DFT results

compound  symmetry  system  functional  remark  result  measured
vacancy-ordered double perovskite potassium hexachlorostannate  Fm-3m, No. 225  -  r²SCAN+rVV10  -  volume 26.8 Å³ per atom  volume 27.45 Å³/atom (diffraction)
As1 Ru1 Sb1  P21/c, No. 14  temperature: 300  Boltzmann equation in PET-OMat, on a structure that the potential relaxed and DFT didn't  -  share of the lattice thermal conductivity that is tunnelling between modes at 300 K by the Boltzmann equation in a learned potential 1 %; share of the heat-carrying phonons' scattering that is by four-phonon collisions at 300 K by the Boltzmann equation in a learned potential 4 %; free path beyond which half of the heat is carried at 300 K by the Boltzmann equation in a learned potential 65.7 nm  -
PbHgBr4 (lead mercury bromide)  C2/m, No. 12  -  rev-vdW-DF2  -  volume 32.7 Å³ per atom  -
Li2AuBi intermetallic  Fm-3m, No. 225  -  DFT (r2SCAN)  -  share of sunlight that a flat surface absorbs 26 %; plasmonic quality −ε1/ε2 at 300 nm 1.16; reflectance at 300 nm 59 %; transmittance of daylight through a film 10 nm thick 17 %; contrast of the reflectance between polarisations at 300 nm 0 points; ratio of the second-greatest to the greatest of the three principal plasma energies 1  -
LiLa2Ga intermetallic  Fm-3m, No. 225  -  DFT (r2SCAN)  -  net moment 0.00 μB per atom  -
As1 In3 S1 Se2  R3m, No. 160  -  DD-r²SCANH with spin-orbit coupling  -  calculated band gap 1.14 eV  -
LiNb3P4  R3m  -  DFT (r2SCAN)  -  density 5.17 g/cm³; energy above competing phases 131 meV/atom; cohesive energy 5.15 eV/atom; states at Fermi level 0.60 per eV per atom  -
RbSnIBr2  P4/mbm  -  r²SCAN+rVV10  -  density 4.22 g/cm³; energy above competing phases 34 meV/atom; cohesive energy 2.94 eV/atom  -
B3 F12 K2 Li1  P-3c1, No. 165  -  r²SCAN+rVV10  -  lowest optical vibration at Γ -13 cm⁻¹; highest vibration at Γ, with the longitudinal shift 1176 cm⁻¹  -
NaCrSnS4  Pm  -  DFT (r2SCAN)  -  calculated band gap 1.35 eV  -
Li4CdP2 (lithium cadmium phosphide)  R3m, No. 160  -  r²SCAN+rVV10  -  energy of formation -0.66 eV per atom  -
La2Hg2Cd12Zn3 intermetallic  R-3m, No. 166  -  DFT-PBEsol  -  mean linear thermal expansion at 300 K in the full quasi-harmonic approximation by PBEsol 27.1 10⁻⁶/K; share of the other modes' expansion at 300 K that stiffening modes cancel, by PBEsol 0.0 %  -
LuZrO3F  P21  -  PET-MAD, harmonic, on a structure that the potential relaxed and DFT didn't  -  lowest optical phonon at Γ (negative if imaginary) by a learned potential 92 cm⁻¹; highest phonon at Γ without the LO shift by a learned potential 688 cm⁻¹; lowest phonon among the waves that double the cell (negative if imaginary) by a learned potential 64 cm⁻¹; most imaginary phonon (negative, or 0 if there is none) by a learned potential 0 cm⁻¹; top of the phonon spectrum by a learned potential 729 cm⁻¹; mean phonon frequency by a learned potential 329 cm⁻¹  -
NdIrPt2Be2  Pmma  -  r²SCAN+rVV10  4f moments left out  net moment 0.00 μB per atom  -
Rb3AuPb4H2 (rubidium gold lead hydride)  Cm, No. 8  -  r²SCAN with spin-orbit coupling  -  spin splitting at the conduction edge in r2SCAN 164 meV; share of the valence edge's spins on one axis in r2SCAN 81 %; spin splitting at the valence edge in r2SCAN 96 meV; Rashba coefficient of the valence edge in r2SCAN 0.82 eV Å; valley splitting of the valence edge in r2SCAN 0.000 meV  -
O2 Rb1 Sb1  C2/c, No. 15  -  DFT (r2SCAN)  -  energy of formation -1.63 eV per atom  -